With r²SCANh, we obtain for RhSnTe in P2₁/c, monoclinic (+3% (010) biaxial strain, out-of-plane dimension fixed) a calculated smallest direct gap of 0.824 eV.
Calculations on ordered Ba₃Mo₀.₅W₁.₅O₉ in R3, rhombohedral with mBJ yield a calculated smallest direct gap of 3.841 eV.
Calculations on TaNO in C2/m with PBEsol yield a calculated smallest direct gap of 2.406 eV. In experiments on it, the smallest direct gap is 2.59 eV (powder, optical).
Calculations on CuInMgTe₃ in Cm, monoclinic with B1WC yield a calculated smallest direct gap of 1.375 eV.